Computed values

Calculations on tetragonal Ti5MoAu2 [P-4m2] with LDA yield a density of states within about 0.2 eV of the Fermi level of 0.749 states/eV per atom. With HSE06, we obtain for orthorhombic CrPd4Au [Pmmm] a net magnetic moment of 0.68 μB per atom. With PBEsol, we obtain for tetragonal ordered In0.4Al0.6As [I-4m2] a volume of 24.8 Å³ per atom. Calculations on B19 TiPt with HISS yield a volume of 15.1 Å³ per atom. Experiment gives TiPt (Pm-3m) a volume of 16.26 Å³/atom (diffraction). Calculations on trigonal SnSeTe [P-3m1] (+1.5% biaxial strain in the (0001) plane) with LDA (remark: doubtful: it relaxed to a cell whose proportions differ from the given one's by over 8%; without LO-TO splitting) yield a highest zone-center phonon frequency of 187 cm⁻¹. With r2SCAN, we obtain for rhombohedral Lu2InSe [R-3m] (on the lattice of Sc2InSe) a computed band gap of 0.00 eV. Calculations on CN [Pnnm] (+1% uniaxial strain along [010]) with optB88-vdW (remark: without LO-TO splitting) yield a highest zone-center phonon frequency of 1299 cm⁻¹. Experimentally, unstrained CN (Pbca) has a highest zone-centre phonon of 2340 cm⁻¹ (20 K, Raman spectroscopy). Calculations on trigonal TiPdTe4 [P-3m1] (on the lattice of PtPdTe4) with WC (remark: doubtful: the average over energy may be far from the value at the Fermi level itself, and can even change the other way) yield a density of states within about 0.2 eV of the Fermi level of 0.616 states/eV per atom. With r2SCAN, we obtain for rhombohedral ordered In0.25Ga0.75Sb [R3m] a volume of 30.4 Å³ per atom. Calculations on BeHg2ZnTe4 [R3m] (-1.2% biaxial strain in the (10-10) plane) with r2SCAN yield a computed band gap of 0.41 eV. With r2SCAN, we obtain for trigonal Fe5Sn [P-3m1] a lattice constant a of 4.176 Å, a lattice constant c of 5.230 Å, a density of 8.365 g/cm³ and a mean distance to the nearest neighbour of 2.485 Å. With r2SCAN, we obtain for tetragonal Pd2Ni [I4/mmm] (+3% uniaxial strain along [001], other dimensions held) a mean distance to the nearest neighbour of 2.611 Å, a shortest distance from Pd to its first shell of neighbours of 2.611 Å and a longest distance from Pd to its first shell of neighbours of 2.859 Å.